DFT results

We ran r²SCAN+rVV10 on antiperovskite InLa3O in Pm-3m (remark: metallic, and in good metals electrons carry most of the heat) and found that its electronic part of the thermal conductivity (WF law, r2SCAN, 300 K) is 29 W m-1 K-1, its Pugh's ductility index (B/G) is 1.75, its speed of longitudinal sound waves is 4.28 km/s, its transverse sound velocity is 2.43 km/s, its average sound velocity is 2.71 km/s, its Debye temperature is 272 K and its κ_min is 0.58 W m-1 K-1.
When TbIr3B2 in P6/mmm is calculated with DFT-r2SCAN (remark: metallic, and in good metals electrons carry most of the heat), the electronic thermal conductivity LσT at room temperature (Wiedemann–Franz) is 15 W m-1 K-1, the Pugh's ductility index (B/G) is 1.97, the speed of longitudinal sound waves is 5.33 km/s, the transverse sound velocity is 2.93 km/s, the average sound velocity is 3.27 km/s, the Debye temperature is 410 K and the κ_min is 1.1 W m-1 K-1.
When tetragonal PtMo in P4/mmm is calculated with DFT-r2SCAN (remark: metallic, and in good metals electrons carry most of the heat), the carrier thermal conductivity LσT at room temperature calculated with PBEsol is 32 W m-1 K-1, the Pugh's ductility index (B/G) is 1.78, the speed of longitudinal sound waves is 5.59 km/s, the transverse sound velocity is 3.17 km/s, the average sound velocity is 3.52 km/s, the Debye temperature is 424 K and the κ_min is 1.1 W m-1 K-1.
When hexagonal Ga2Ti6C in P-62m is calculated with DFT-r2SCAN (remark: metallic, and in good metals electrons carry most of the heat), the electronic thermal conductivity LσT at room temperature (Wiedemann–Franz) is 18 W m-1 K-1, the Pugh's ductility index (B/G) is 1.44, the speed of longitudinal sound waves is 7.11 km/s, the transverse sound velocity is 4.27 km/s, the average sound velocity is 4.72 km/s, the Debye temperature is 573 K and the κ_min is 1.4 W m-1 K-1.
We ran DFT-r2SCAN on orthorhombic Sc3P2S in Immm (remark: metallic, and in good metals electrons carry most of the heat) and found that its electronic thermal conductivity LσT at room temperature (Wiedemann–Franz) is 53 W m-1 K-1, its Pugh's ductility index (B/G) is 1.39, its speed of longitudinal sound waves is 7.68 km/s, its transverse sound velocity is 4.65 km/s, its average sound velocity is 5.14 km/s, its Debye temperature is 580 K and its κ_min is 1.4 W m-1 K-1.
We ran DFT-r2SCAN on tetragonal Al2Mg in I41/amd (remark: metallic, and in good metals electrons carry most of the heat) and found that its electronic thermal conductivity LσT at room temperature (Wiedemann–Franz) is 130 W m-1 K-1, its Pugh's ductility index (B/G) is 2.07, its speed of longitudinal sound waves is 6.77 km/s, its transverse sound velocity is 3.67 km/s, its average sound velocity is 4.10 km/s, its Debye temperature is 467 K and its κ_min is 1.2 W m-1 K-1.
We ran DFT-r2SCAN on tetragonal AlZnBaSi2 in I-4m2 (remark: metallic, and in good metals electrons carry most of the heat) and found that its electronic thermal conductivity LσT at room temperature (Wiedemann–Franz) is 17 W m-1 K-1, its Pugh's ductility index (B/G) is 2.19, its speed of longitudinal sound waves is 4.79 km/s, its transverse sound velocity is 2.55 km/s, its average sound velocity is 2.85 km/s, its Debye temperature is 308 K and its κ_min is 0.73 W m-1 K-1.
We ran DFT-r2SCAN on tetragonal Cu2Zr2GeSiAs2 in P-4m2 (remark: metallic, and in good metals electrons carry most of the heat) and found that its electronic thermal conductivity LσT at room temperature (Wiedemann–Franz) is 41 W m-1 K-1, its Pugh's ductility index (B/G) is 1.63, its speed of longitudinal sound waves is 5.76 km/s, its transverse sound velocity is 3.35 km/s, its average sound velocity is 3.72 km/s, its Debye temperature is 436 K and its κ_min is 1.1 W m-1 K-1.
We ran DFT-r2SCAN on hexagonal AlNb4C3 in P63/mmc (remark: metallic, and in good metals electrons carry most of the heat) and found that its electronic thermal conductivity LσT at room temperature (Wiedemann–Franz) is 17 W m-1 K-1, its Pugh's ductility index (B/G) is 1.47, its speed of longitudinal sound waves is 7.88 km/s, its transverse sound velocity is 4.70 km/s, its average sound velocity is 5.20 km/s, its Debye temperature is 659 K and its κ_min is 1.7 W m-1 K-1. Experimentally, it has a longitudinal speed of sound of 6611 m/s (approximate, probably nonstoichiometric) and a transverse speed of sound of 4270 m/s (413 MAX phase).
When CaAgAl6 in P4/mmm is calculated with DFT-r2SCAN (remark: metallic, and in good metals electrons carry most of the heat), the electronic thermal conductivity LσT at room temperature (Wiedemann–Franz) is 52 W m-1 K-1, the Pugh's ductility index (B/G) is 1.82, the speed of longitudinal sound waves is 6.23 km/s, the transverse sound velocity is 3.51 km/s, the average sound velocity is 3.90 km/s, the Debye temperature is 429 K and the κ_min is 1.0 W m-1 K-1.
When Al in Fm-3m is calculated with DFT-r2SCAN (remark: metallic, and in good metals electrons carry most of the heat), the electronic thermal conductivity LσT at room temperature (Wiedemann–Franz) is 340 W m-1 K-1, the Pugh's ductility index (B/G) is 2.15, the speed of longitudinal sound waves is 7.33 km/s, the transverse sound velocity is 3.93 km/s, the average sound velocity is 4.39 km/s, the Debye temperature is 519 K and the κ_min is 1.3 W m-1 K-1. As measured, it has a longitudinal speed of sound of 6260 m/s, or 6.26 km/s (from measured elastic properties), a transverse speed of sound of 3100 m/s (fcc, 293 K), a mean speed of sound of 3.42 km/s (Debye average of CRC Handbook measured speeds) and a Debye temperature of 394 K (fcc, mean value).
When hexagonal Ir3SrB2 in P6/mmm is calculated with DFT-r2SCAN (remark: metallic, and in good metals electrons carry most of the heat), the carrier thermal conductivity LσT at room temperature calculated with PBEsol is 59 W m-1 K-1, the Pugh's ductility index (B/G) is 1.70, the speed of longitudinal sound waves is 5.50 km/s, the transverse sound velocity is 3.16 km/s, the average sound velocity is 3.51 km/s, the Debye temperature is 436 K and the κ_min is 1.1 W m-1 K-1.
We ran DFT-r2SCAN on rock-salt HfC in Fm-3m (remark: metallic, and in good metals electrons carry most of the heat) and found that its electronic thermal conductivity LσT at room temperature (Wiedemann–Franz) is 56 W m-1 K-1, its Pugh's ductility index (B/G) is 1.26, its speed of longitudinal sound waves is 6.32 km/s, its transverse sound velocity is 3.93 km/s, its average sound velocity is 4.33 km/s, its Debye temperature is 555 K and its κ_min is 1.5 W m-1 K-1. Experiment gives it a Debye temperature of 552 K (NaCl type, from elastic constants).
We ran DFT-r2SCAN on tetragonal Ag2SrGe2 in I4/mmm (remark: metallic, and in good metals electrons carry most of the heat) and found that its electronic thermal conductivity LσT at room temperature (Wiedemann–Franz) is 56 W m-1 K-1, its Pugh's ductility index (B/G) is 1.94, its speed of longitudinal sound waves is 4.10 km/s, its transverse sound velocity is 2.27 km/s, its average sound velocity is 2.52 km/s, its Debye temperature is 270 K and its κ_min is 0.62 W m-1 K-1.
When Gd2Mg3Ni2 in Cmmm is calculated with DFT-r2SCAN (remark: metallic, and in good metals electrons carry most of the heat), the carrier thermal conductivity LσT at room temperature calculated with PBEsol is 27 W m-1 K-1, the Pugh's ductility index (B/G) is 2.61, the speed of longitudinal sound waves is 3.83 km/s, the transverse sound velocity is 1.93 km/s, the average sound velocity is 2.16 km/s, the Debye temperature is 231 K and the κ_min is 0.55 W m-1 K-1.
When ScRu6P4 in P-6m2 is calculated with DFT-r2SCAN (remark: metallic, and in good metals electrons carry most of the heat), the electronic thermal conductivity LσT at room temperature (Wiedemann–Franz) is 15 W m-1 K-1, the Pugh's ductility index (B/G) is 2.32, the speed of longitudinal sound waves is 6.84 km/s, the transverse sound velocity is 3.58 km/s, the average sound velocity is 4.01 km/s, the Debye temperature is 499 K and the κ_min is 1.4 W m-1 K-1.
When hexagonal ScO in P63/mmc is calculated with DFT-r2SCAN (remark: metallic, and in good metals electrons carry most of the heat), the electronic thermal conductivity LσT at room temperature (Wiedemann–Franz) is 25 W m-1 K-1, the Pugh's ductility index (B/G) is 1.45, the speed of longitudinal sound waves is 8.94 km/s, the transverse sound velocity is 5.36 km/s, the average sound velocity is 5.93 km/s, the Debye temperature is 792 K and the κ_min is 2.2 W m-1 K-1.
When hexagonal GaZrCu2 in P63/mmc is calculated with DFT-r2SCAN (remark: metallic, and in good metals electrons carry most of the heat), the electronic thermal conductivity LσT at room temperature (Wiedemann–Franz) is 20 W m-1 K-1, the Pugh's ductility index (B/G) is 2.18, the speed of longitudinal sound waves is 5.36 km/s, the transverse sound velocity is 2.86 km/s, the average sound velocity is 3.20 km/s, the Debye temperature is 385 K and the κ_min is 1.0 W m-1 K-1.
We ran DFT-r2SCAN on Sr2Ca2Mg in I4/mmm (remark: metallic, and in good metals electrons carry most of the heat) and found that its electronic thermal conductivity LσT at room temperature (Wiedemann–Franz) is 33 W m-1 K-1, its Pugh's ductility index (B/G) is 2.33, its speed of longitudinal sound waves is 3.53 km/s, its transverse sound velocity is 1.85 km/s, its average sound velocity is 2.06 km/s, its Debye temperature is 175 K and its κ_min is 0.33 W m-1 K-1.
When MnFe2 in C2/m is calculated with DFT-r2SCAN (remark: metallic, and in good metals electrons carry most of the heat), the carrier thermal conductivity LσT at room temperature calculated with PBEsol is 8.6 W m-1 K-1, the Pugh's ductility index (B/G) is 1.84, the speed of longitudinal sound waves is 5.16 km/s, the transverse sound velocity is 2.89 km/s, the average sound velocity is 3.22 km/s, the Debye temperature is 415 K and the κ_min is 1.1 W m-1 K-1.